{"formula": "rock-salt CsF(110)", "sg": "Fm-3m, No. 225", "case": "6.3 Å thick film", "xc": "GLLB-SC", "calculated band gap [eV]": 10.3, "observed": "bulk CsF (Fm-3m): band gap 9.9 eV"}
{"formula": "SiSn", "sg": "R-3m, No. 166", "case": "aluminum substitutional on tin, 25% Al-doped", "xc": "r2SCAN+rVV10", "density of states within about 0.4 eV of the Fermi level [states/eV per atom]": 0.201}
{"formula": "Ag₂Na₂OTe(100)", "sg": "Cmm2, No. 35", "case": "12.2 Å thick film", "xc": "PBE", "ionization energy [eV]": 4.3}
{"formula": "BrClH₄MnO₂", "sg": "Cm, No. 8", "xc": "PBE", "largest spin moment on one atom [μB]": 4.380, "energy of mixing from H4MnO2Cl2 and H4MnO2Br2 in the C2/m structure [meV/atom]": 2.870}
{"formula": "InGaSe2", "sg": "Cm", "case": "sheet, 1 layer", "xc": "LDA", "remark": "doubtful: it includes the strain energy of another functional's geometry", "energy of formation [eV/atom]": -0.5}
{"formula": "Mg5Hg3", "sg": "P63/mcm", "case": "neutral Hg-on-Mg antisite (5-fold site), 32-atom cell", "xc": "SCAN", "density of states within about 0.4 eV of the Fermi level [states/eV per atom]": 0.286}
{"formula": "CoF₈Fe₃", "sg": "Cmmm, No. 65", "xc": "PBEsol", "remark": "doubtful: the moment doesn't fit the electron count, so bands are partly filled on this k-mesh", "largest spin moment on one atom [μB]": 3.646}
{"formula": "SrSbBr", "sg": "Fdd2", "case": "(100) surface, 3.7 Å film", "xc": "SevenNet-0 (machine-learned potential)", "remark": "doubtful: the cells may differ in a second way, such as a distortion that only some of them made, so their differences needn't come from the stated change", "surface energy [J/m2]": -0.2}
{"formula": "In2GaAlO6", "sg": "R-3", "case": "(11-20) surface, 7.9 Å film", "xc": "PBE", "ionization energy [eV]": 6.6}
{"formula": "Cu(111)", "sg": "Fm-3m, No. 225", "case": "6.3 Å thick film", "xc": "PBE", "remark": "doubtful", "mean distance to the nearest neighbour [Å]": 2.548, "shortest distance between two atoms [Å]": 2.548}
{"formula": "δ-NTi", "xc": "AM05", "density of states within about 0.2 eV of the Fermi level [states/eV per atom]": 0.413, "mean Fermi velocity [10⁵ m/s]": 7.226}
{"formula": "CdCl2-type CdBr2", "sg": "R-3m", "xc": "PET-MAD-S 1.6+D3(BJ) (machine-learned potential)", "energy of formation [eV/atom]": -1.2, "observed": "formation enthalpy -314.4 kJ/mol (293 K)"}
{"formula": "B₂Te₅(100)", "sg": "I4/m, No. 87", "case": "16.0 Å thick film", "xc": "PBE+D3(BJ)", "ionization energy [eV]": 4.9}
{"formula": "Mg₃O₄Zn(11-20)", "sg": "P3m1, No. 156", "case": "4.9 Å thick film", "xc": "PBE", "mean distance to the nearest neighbour [Å]": 1.920, "distance between the film's outermost nuclei [Å]": 3.303, "shortest distance between two atoms [Å]": 1.882}
{"formula": "half-Heusler CuMgSn(110)", "case": "10.9 Å thick film", "xc": "LDA", "remark": "doubtful", "density of states within about 0.2 eV of the Fermi level [states/eV per atom]": 0.321}
{"formula": "CdGeN2", "sg": "P3m1", "case": "(11-20) surface, 9.8 Å film", "xc": "PET-OMat-S (machine-learned potential)", "surface energy [J/m2]": 0.5}
{"formula": "Ag3Co3Sn2", "sg": "R-3m", "case": "neutral Sn vacancy, 32-atom cell", "xc": "PBE", "remark": "doubtful", "net spin moment of the cell [μB]": 14.99}
{"formula": "GeSi₃", "sg": "C2/m, No. 12", "xc": "r2SCAN", "bulk modulus [GPa]": 91}
{"formula": "C₂NNbW₂", "sg": "P3m1, No. 156", "xc": "PBEsol", "density of states within about 0.4 eV of the Fermi level [states/eV per atom]": 0.189}
{"formula": "AsPTe₃", "sg": "C2/m, No. 12", "case": "isolated sheet, 1L", "xc": "PBE+D3(BJ)", "remark": "doubtful", "cleavage energy [J/m2]": 0.6}
{"formula": "Al₄GaN₅", "sg": "R3m, No. 160", "case": "neutral aluminum monovacancy (site 2 of 4), 40-atom supercell", "xc": "PBEsol", "largest spin moment on one atom [μB]": 0.231}
{"formula": "MoS₈W₃", "sg": "Imm2, No. 44", "case": "neutral tungsten monovacancy (site 1 of 2), 24-atom supercell", "xc": "PBE+D3(BJ)", "mean outward shift of the defect site's first shell of neighbours [Å]": -0.014, "largest shift of a host atom [Å]": 0.047}
{"formula": "Si₂WZr", "case": "(010) slab, thickness: approx. 10 Å, indexing: ordered cell", "xc": "revPBE", "work function [eV]": 3.1}
{"formula": "WN", "sg": "P63mc", "xc": "PBE", "density of states within about 0.4 eV of the Fermi level [states/eV per atom]": 0.652}